DFT results

PbSnMgS3 [I4mm] was studied in PET-OMAD-S (machine-learned potential), where its lowest optical-branch frequency at the BZ center (negative for an imaginary mode) equals -43.02 cm^-1.

Within DFT (PBE), nickel disilicide (NiSi2) [Fm-3m] is found to have a bulk modulus K of 143 GPa.

Within MACE-MPA-0 (machine-learned potential), MnRuPtNi9 [P4mm] is found to have a lowest optical-branch frequency at the BZ center (negative for an imaginary mode) of 86.35 cm^-1.

As measured, TiO2 (anatase, I41/amd) has a hole mass of 0.8 m_e. TiO2 [P42/nmc] was studied in DFT (PBE) (remark: doubtful), where its harmonic mean of the directional hole effective masses equals 1.229 m0.

Within DFT (PBEsol), Ta4Ti2N3 [C2/m] is found to have a formation enthalpy of -1.2 eV atom⁻¹.

HgZnTe2 [P3m1] was studied in DFT-LDA (remark: without LO-TO splitting), where its ω_max(Γ) equals 181 cm^-1.

Within mBJ, ordered Mg0.25Cd0.25Zn0.5O [Imm2] (remark: doubtful: the cells may differ in a second way, such as a distortion that only some of them made, so their differences needn't come from the stated change) is found to have a calculated E_gap of 2.3 eV.

Within r2SCAN meta-GGA, WVSe2Te2 [P-6m2] (ferromagnetically ordered) is found to have a largest single-site spin moment (m_max) of 1.204 μ_B.

MoMg [Pm-3m] was studied in MACE-MPA-0 (machine-learned potential), where its V/N equals 17 Å^3/atom.

Within PET-OMAD-S+D3(BJ) (machine-learned potential), Cd3HgSe4 [Pm] is found to have a V/N of 27 Å^3/atom.

In the lab, Al2O3 (C2/m) shows a = 11.854, b = 2.904, c = 5.622 Å (neutron powder diffraction, on the paper's own axes). In the lab, unstrained Al2O3 (θ, C2/m) shows a density of 3600 kg/m³ (approximate value). theta-alumina (+2% isotropic strain within the (001) plane) was studied in DFT (PBEsol), where its a equals 12.04 Å, its b-axis lattice constant equals 2.979 Å, its unit-cell edge length c equals 5.587 Å, its density ρ equals 3.486 g cm⁻³, its mean nearest-neighbour distance equals 1.801 Å and its shortest O–neighbor distance in the first coordination shell equals 1.763 Å.

Measurements on Al0.75Ga0.25N (alloy, wurtzite, P63mc) find a band gap of 5.25 eV (film, 300 K, deep-UV photoluminescence). Al3GaN4 [Pm-3m] (+1.5% biaxial strain in the (001) plane) was studied in HSE06@PBE, where its calculated minimum direct band gap equals 3.007 eV.

Within r2SCAN meta-GGA, HfTi4NbC6 [P3m1] is found to have a density of electronic states g(E) within roughly 0.4 eV on either side of the Fermi level of 0.195 states/eV per atom.

Within DFT (PBEsol), a nanosheet of Ge2SbAlS5 (+1.6% in-plane biaxial strain) is found to have a strain energy of 3.853 meV atom⁻¹ and a mean in-plane 2D stress (positive = tensile) of 3.107 N/m.

ScGaSb2 [P3m1] was studied in PW91, where its harmonic mean of the directional hole effective masses equals 0.122 m0.

Within r2SCAN meta-GGA, HfWTi3C5 [R3m] (remark: doubtful: it includes the strain energy of another functional's geometry) is found to have a formation enthalpy of -0.9 eV atom⁻¹.

Within DFT (PBE), AlB2N3 [Cm] (ε_[001] = +2%, uniaxial) is found to have a V/N of 9 Å^3/atom.

Sr2HgGa2O6 [R-3m] was studied in PBE+D3 (remark: doubtful: it includes the strain energy of another functional's geometry), where its formation enthalpy equals -1.7 eV atom⁻¹.

Within DFT (PBEsol), BeHgZn6S8 [P3m1] is found to have a V/N of 19 Å^3/atom.

Within DFT (PBE), TlLuS2 [R-3m] is found to have a calculated minimum direct band gap of 2.496 eV.

Within PET-OMAD-S (machine-learned potential), Au3In2Ag [C2/m] (remark: doubtful: it relaxed to a cell whose proportions differ from the given one's by over 8%; without LO-TO splitting) is found to have an ω_max(Γ) of 166 cm^-1.

TaWS2Se2 [P3m1] (under 6 GPa) was studied in PBE+D3(BJ), where its V/N equals 18 Å^3/atom.

Ti3Nb3Al2C4 [P3m1] (+1% isotropic strain within the (0001) plane) was studied in DFT (PBEsol), where its a equals 3.107 Å, its unit-cell edge length c equals 18.52 Å, its density ρ equals 5.626 g cm⁻³, its mean nearest-neighbour distance equals 2.258 Å, its shortest Nb–neighbor distance in the first coordination shell equals 2.141 Å and its maximum first-shell bond length around niobium equals 2.147 Å.

Within DFT (PBE), CuIn [P4/mmm] (constrained to the AgIn lattice) is found to have a mean nearest-neighbour distance of 3.077 Å and a ⟨d_NN⟩ (Cu site, 12-fold coordination) of 3.104 Å.

Ir2NiCuAl4 [Cmmm] (+2.4% uniaxial strain along [010]) was studied in LDA (VWN), where its density of electronic states g(E) within roughly 0.2 eV on either side of the Fermi level equals 0.329 states/eV per atom.

Within DFT (PBEsol), BeCdSSe [R3m] is found to have a harmonic mean of the directional hole effective masses of 0.381 m0, a polycrystalline shear modulus in the Voigt-Reuss-Hill approximation of 27.43 GPa, a Young's modulus E in the Hill approximation of 72.34 GPa, an elastic tensor component C11 of 98.82 GPa and an elastic tensor component C12 of 42.77 GPa.

Within WC, Cs2CuScI6 [Fm-3m] (constrained to the Cs2CuAlI6 lattice) is found to have a calculated minimum direct band gap of 1.810 eV.

Within DFT (PBEsol), KYNiO3 [Imm2] (on the lattice of KYPdO3) is found to have a calculated E_gap of 0.0 eV.

Al3PAs2 [Imm2] (ε_[010] = +2%, uniaxial) was studied in r2SCAN meta-GGA, where its electron band mass equals 0.33 m0.

Within optB88-vdW, PbZrSe3 [R3m] is found to have a V/N of 29 Å^3/atom.

Within WC, K2CoPdF6 [P4/mmm] is found to have a formation enthalpy of -2.1 eV atom⁻¹.

Measurements on SiC (R3m) find a = 3.08, c = 68 Å (27R) and a density of 3.21 g/cm³ (27R). 27R-silicon carbide was studied in DFT (PBEsol), where its a equals 3.080 Å, its unit-cell edge length c equals 68.04 Å, its density ρ equals 3.216 g cm⁻³, its mean nearest-neighbour distance equals 1.886 Å, its shortest C–neighbor distance in the first coordination shell equals 1.885 Å and its maximum first-shell bond length around carbon equals 1.895 Å.